Calculated properties

- kawazulite (Bi2Te2Se), [11-20], [1-100] shear strain component = +3.6%: rVV10 (remark: without LO-TO splitting) highest Γ-point phonon frequency 142 1/cm [experiment: Bi2Te2Se (R-3m): highest zone-centre phonon = 155 cm⁻¹ (at 10 K, by Raman scattering, on a single crystal)]
- Sn2HfSiO8 (space group C2/m): r2SCAN (remark: without LO-TO splitting) highest Γ-point phonon frequency 814 1/cm
- Sn3NO4F3 (space group R3), 5 GPa: PBEsol (remark: without LO-TO splitting) highest Γ-point phonon frequency 1340 1/cm
- cobalt monosilicide (space group Pnma), biaxial ε_∥ = -1.2%, (001) plane: PBEsol (remark: without LO-TO splitting) highest Γ-point phonon frequency 484 1/cm [experiment: unstrained CoSi (B20 cubic, P213): highest zone-centre phonon = 423.4 cm⁻¹ (single crystal, 40 K, inelastic neutron scattering)]
- WMo2Ru5 (space group Fmm2): PBEsol (remark: without LO-TO splitting) highest Γ-point phonon frequency 261 1/cm
- InGaS2 (space group P3m1): PET-OMat-S+D3(BJ) (machine-learned potential) (remark: without LO-TO splitting) highest Γ-point phonon frequency 321 1/cm
- GeCu2O4 (space group Fddd): PBEsol (remark: doubtful: it relaxed to a cell whose proportions differ from the given one's by over 8%; without LO-TO splitting) highest Γ-point phonon frequency 728 1/cm
- RbBaSb (space group P63/mmc): PET-OMat-S (machine-learned potential) (remark: without LO-TO splitting) highest Γ-point phonon frequency 127 1/cm
- 3R beta-CuCNS (space group R3m), +1% uniaxial strain along [11-20]: PBEsol (remark: without LO-TO splitting) highest Γ-point phonon frequency 2161 1/cm [experiment: unstrained CuCNS (3-layer polytype, R3m): highest zone-centre phonon = 2173 cm⁻¹ (powder, Raman)]
- HgMg4SSe4 (space group R3m): PET-OMAD-S (machine-learned potential) (remark: without LO-TO splitting) highest Γ-point phonon frequency 354 1/cm
- dimolybdenum nitride (space group P63/mmc): optB88-vdW (remark: without LO-TO splitting) highest Γ-point phonon frequency 553 1/cm
- CrSbF6 (space group R-3): PBEsol (remark: without LO-TO splitting) highest Γ-point phonon frequency 556 1/cm
- Sm2ZnGa (space group P4/mmm): PET-OMat-S (machine-learned potential) (remark: without LO-TO splitting) highest Γ-point phonon frequency 126 1/cm
- wurtzite beryllium sulfide, biaxial ε_∥ = +1%, (0001) plane: PBEsol (remark: without LO-TO splitting) highest Γ-point phonon frequency 607 1/cm
- ordered HgS0.5Se0.25Te0.25 (space group R3m): PET-MAD-S 1.6 (machine-learned potential) (remark: without LO-TO splitting) highest Γ-point phonon frequency 268 1/cm
- Rb2Mg2PSb (space group P4mm): PET-MAD-S 1.6 (machine-learned potential) (remark: without LO-TO splitting) highest Γ-point phonon frequency 296 1/cm